Computed values

ordered Mg0.5Zn0.5O (No. 115), +2.4% biaxial strain in (001), no Poisson relaxation
functional: GW (G0W0@PBE)
theoretical band gap: 3.35 eV
experiment: Mg0.5Zn0.5O (alloy, P63mc): band gap = 4.5 eV (film)

PdIn2Zn (No. 25)
functional: PBE
theoretical band gap: 0.00 eV

ordered Zr0.25Ti0.75O2 (No. 21)
functional: HSE06
theoretical band gap: 3.73 eV

Cd2SSe (P3m1)
functional: HSE06@PBE
theoretical band gap: 1.61 eV

ordered ScIn0.5Ga0.5O3 (No. 8)
functional: HSE06
theoretical band gap: 5.11 eV

Sr2ZrNbO6 (No. 87)
functional: PBEsol
theoretical band gap: 0.00 eV

zinc-blende Si0.5Ge0.5 (No. 216)
functional: MS2
theoretical band gap: 0.96 eV
experiment: Si0.5Ge0.5 (alloy, amorphous): optical gap = 1.45 eV (film, hydrogenated a-Si,Ge:H, about 50 at.% Ge, glow discharge, Tauc plot)

SrSnO3 (Imma)
functional: HSE03
theoretical band gap: 3.20 eV
experiment: SrSnO3 (Pnma): band gap = 4.0 eV (approximate value)

Sc3InAl2N6 (No. 38)
functional: HSE06
theoretical band gap: 2.46 eV

cesium strontium chloride (No. 1), sheared by +2.25% between the [100] and [010] axes
functional: PBE
theoretical band gap: 4.99 eV

GaSbP2 (No. 115), at the lattice parameters of GaAlP2
functional: PBEsol
theoretical band gap: 0.00 eV

bismuth niobate (No. 10), at the lattice parameters of BiVO4
functional: LAK
theoretical band gap: 1.32 eV
experiment: unstrained BiNbO4 (phase not stated): band gap = 3.5 eV

Ru2Cu (Fm-3m)
functional: r2SCAN
theoretical band gap: 0.00 eV

W2MoGeSi5 (No. 8), -1.5% [001] uniaxial strain
functional: optB88-vdW
theoretical band gap: 0.00 eV

BAlN2 (Pmn21)
functional: PBE0@PBE
theoretical band gap: 6.22 eV

YAsSe2Te, sheet
functional: PBEsol
theoretical band gap: 0.96 eV

ordered Ge0.5Si0.5C (No. 160)
functional: r2SCAN
theoretical band gap: 1.75 eV

ordered In0.5Ga1.5O3 (No. 8), -3% biaxial strain in (010), no Poisson relaxation
functional: LDA
theoretical band gap: 1.85 eV
experiment: In0.5Ga1.5O3 (alloy): band gap = 4.55 eV (PLD film)

ordered AlP0.25Sb0.75 (No. 38), at the lattice parameters of Ga4PSb3
functional: revTPSS
theoretical band gap: 0.47 eV

ordered MgSi0.5Ge0.5N2 (No. 7), -0.75% biaxial strain parallel to (010)
functional: r2SCAN
theoretical band gap: 4.10 eV

ordered Sc0.5In0.5N (No. 6)
functional: PBEsol
theoretical band gap: 1.42 eV

Sm2Hf2O7 pyrochlore
functional: B3LYP+D3(BJ)-ATM
theoretical band gap: 3.76 eV

ordered Hf0.25Zr0.25Ti0.5S2 (No. 156), +3% biaxial strain parallel to (0001)
functional: HSEsol
theoretical band gap: 0.79 eV

Co (Fm-3m), +0.75% uniaxial strain along [111]
functional: PBE
theoretical band gap: 0.00 eV
experiment: unstrained Co (A1, Fm-3m): band gap = 0 eV (metallic, no gap)

VWN2 (No. 25), -0.8% [001] uniaxial strain
functional: r2SCAN
theoretical band gap: 0.00 eV

Ti2SnO6 (No. 21), at the lattice parameters of SnGe2O6
functional: r2SCAN
theoretical band gap: 4.34 eV

SrHfMn2Ga10 (Pmmm)
functional: r2SCAN
theoretical band gap: 0.00 eV

InGaAs2 (Aem2), -1.5% uniaxial strain along [001], other dimensions held
functional: optB86b-vdW
theoretical band gap: 0.00 eV
experiment: unstrained Ga0.5In0.5As (alloy, F-43m): band gap = 0.81 eV

CaFeCO2 (No. 123)
functional: PBE
theoretical band gap: 0.00 eV

PbHfO2S (No. 123), at 2.5 GPa
functional: HSE06@PBE
theoretical band gap: 1.96 eV

ordered PbZr0.5Ti0.5O3 (No. 99), -2% [001] uniaxial strain
functional: HSE03
theoretical band gap: 3.50 eV

zinc oxide, -1.5% biaxial strain parallel to (0001)
functional: PBEsol
theoretical band gap: 0.70 eV
experiment: unstrained ZnO (wurtzite, P63mc): band gap = 3.37 eV